crystal, space group, case, method, average volume per atom [Å^3/atom], measured
Cu₄Zn₂SnGeSe₈, C2, pressurized to 0.5 GPa, r²SCAN, 22.3, -
Hf₅Ga₂C₃ (hafnium gallium carbide), R3̄m, biaxially strained by +1.6% in the (101̄0) plane, PBEsol, 15.6, -
LaSc₃O₆ (lanthanum scandium oxide), Imm2, biaxially strained by -0.5% in the (010) plane, r²SCAN, 12.5, -
Sc4SSe5, C2/m, +2.4% uniaxial strain along [100], PET-OMAD-S (machine-learned potential), 23.0, -
Si3H12AlN, R3m, -, r²SCAN+rVV10, 11.5, -
Ba₂Cd₄Si₃GeO₁₄, Pm, -, MACE-MPA-0 (machine-learned potential), 16.8, -
InGa₂TeSe₂, P3m1, biaxially strained by +1% in the (0001) plane, PET-OMAD-S+D3(BJ) (machine-learned potential), 26.3, -
BaAuBiS3, P21/m, -, MACE-MPA-0 (machine-learned potential), 26.3, -
PtTeSe, P3̄m1, -, r²SCAN+rVV10, 23.1, -
Cu₂GeS₃, Cm, Cm ordering, LDA, 17.7, -
WS₂ (tungsten sulfide), R3̄m, -, rev-vdW-DF2, 17.7, WS2 (R3m): volume 17.74 Å³/atom (diffraction)
CTe2, Pnma, -, r²SCAN+rVV10, 34.0, -
NbMoAl6, P4/mmm, -4.5% uniaxial strain along [001], r²SCAN, 14.9, -
intermetallic AgCuBi, I4/mmm, uniaxial strain ε = -2.4% along [100], LDA, 19.0, -
Zr₄GaB (zirconium gallium boride), P4/mcc, -, optPBE-vdW, 18.6, -
CdO, P63mc, at 8 GPa, vdW-DF3-opt2, 15.5, CdO (Fm-3m) at ambient pressure: volume 12.95 Å³/atom (diffraction)
intermetallic PdNiSn₂, P2₁/m, pressurized to 6 GPa, PBEsol, 16.8, -
Pd4AuAgSn4, Pm, -, r²SCAN, 19.5, -
Ta6CN5, Amm2, -, PET-MAD-S 1.6 (machine-learned potential), 11.6, -
WOBr₂I₂, P1̄, -, rev-vdW-DF2, 28.3, -
MgHg₂Zn₂Te₅ (magnesium mercury zinc telluride), Imm2, -, r²SCAN, 32.3, -
Sc₂TiNbGe₂ (scandium titanium niobium germanide), P4̄m2, -, PBEsol, 18.2, -
Cd₃Hg₃TeS₃Se₂, Cm, -, r²SCAN, 28.3, -
N, Immm, pressurized to 3 GPa, PET-OMAD-S+D3(BJ) (machine-learned potential), 15.3, -